Calculated properties

monoclinic silver cobalt fluoride (Ag2CoF5) in C2/c; r2SCAN; cell volume per atom 13.4 Å³ per atom
tetragonal uranium nickel phosphide (UNi2P2) in I4/mmm; r2SCAN; cell volume per atom 14.3 Å³ per atom
cubic potassium lanthanum iridium oxide (K2LaIrO6) in Fm-3m; r2SCAN; cell volume per atom 15.4 Å³ per atom
tetragonal Li4MnO4F in I-4; r²SCAN+rVV10; cell volume per atom 10.1 Å³ per atom
monoclinic sodium iron oxide (Na3Fe2O6) in C2; r2SCAN; cell volume per atom 11.2 Å³ per atom
rhombohedral lead beryllium fluoride (PbBeF6) in R-3; PBEsol; cell volume per atom 11.6 Å³ per atom
orthorhombic ytterbium osmium boride (YbOsB2) in Pnma; r2SCAN; cell volume per atom 12.0 Å³ per atom
chalcopyrite zinc germanium phosphide in I-42d; r²SCAN+rVV10; cell volume per atom 19.7 Å³ per atom; vs experiment: volume = 20.05 Å³/atom (diffraction)
NiPdGe in P4/nmm; PBE; cell volume per atom 13.9 Å³ per atom
monoclinic europium zinc arsenide (Eu2Zn2As3) in C2/m; PBE; cell volume per atom 23.0 Å³ per atom; vs experiment: volume = 23.24 Å³/atom (173 K, diffraction)
monoclinic RuAsTe in P2_1/c; r2SCAN; cell volume per atom 19.9 Å³ per atom
orthorhombic lithium lanthanum orthosilicate in Pbcn; HSE06; cell volume per atom 11.6 Å³ per atom
monoclinic lithium gadolinium ruthenium oxide (LiGd2RuO6) in P2_1/c; r2SCAN; cell volume per atom 11.5 Å³ per atom
KLaS4 in I-42d; r2SCAN; cell volume per atom 28.4 Å³ per atom
CuZn(OH)4 in Pm; r²SCAN+rVV10; cell volume per atom 8.4 Å³ per atom
NaCr3Se3S2 in P21/m; PBE; cell volume per atom 19.9 Å³ per atom
tetragonal lithium copper tantalum selenide (LiCu2TaSe4) in I-42m; vdW-DF-cx; cell volume per atom 21.8 Å³ per atom
tetragonal potassium copper fluoride (KCu2F7) in I4/mmm; r2SCAN; cell volume per atom 11.5 Å³ per atom
GdHBr in R-3m; r²SCAN+rVV10; cell volume per atom 20.8 Å³ per atom
monoclinic beryllium indium iridium sulfide (Be4In5Ir3S16) in P2_1/c; r²SCANh; cell volume per atom 18.8 Å³ per atom
tetragonal potassium manganese sulfide (KMnS2) in I-42d; r2SCAN; cell volume per atom 23.9 Å³ per atom
tetragonal RbInGeTe4 in I-4; r2SCAN; cell volume per atom 40.7 Å³ per atom
cubic LaMnNi4 intermetallic in F-43m; r2SCAN; cell volume per atom 14.4 Å³ per atom
cubic Pd6BeTl2 intermetallic in Fm-3m; r2SCAN; cell volume per atom 15.9 Å³ per atom
monoclinic potassium magnesium zirconium sulfide (K2MgZrS4) in P2/m; PBE; cell volume per atom 23.5 Å³ per atom
Cs2AgZnF6 in P42/mnm; r2SCAN; cell volume per atom 16.6 Å³ per atom
CoZnAl2 in P42/mnm; PBE; cell volume per atom 15.3 Å³ per atom
MgB2O4 in I-4; r2SCAN; cell volume per atom 8.3 Å³ per atom
monoclinic Mn(NH2)2 in C2/c; r²SCAN+rVV10; cell volume per atom 8.9 Å³ per atom; vs experiment: Mn(NH2)2 (I41/acd): volume = 9.42 Å³/atom (diffraction)
cubic lithium cobalt iron oxide (LiCoFe4O8) in F-43m; r²SCAN+U; cell volume per atom 10.5 Å³ per atom
monoclinic calcium iron oxide (Ca4FeO5) in C2/m; PBE+U; cell volume per atom 13.4 Å³ per atom
monoclinic palladium trichloride in C2; r²SCAN+rVV10; cell volume per atom 23.0 Å³ per atom